HSE12s run on Ta4BC in P4/mbm finished: average volume per atom = 13.2 Å3/atom
r2SCAN+D3(BJ) run on C₁₂H₈O₄S₄ in C222₁, -1.2% (001) biaxial strain finished: average volume per atom = 10.5 Å3/atom [experiment: unstrained C12H8O4S4 (C2221): volume = 11.22 Å³/atom (293 K, diffraction)]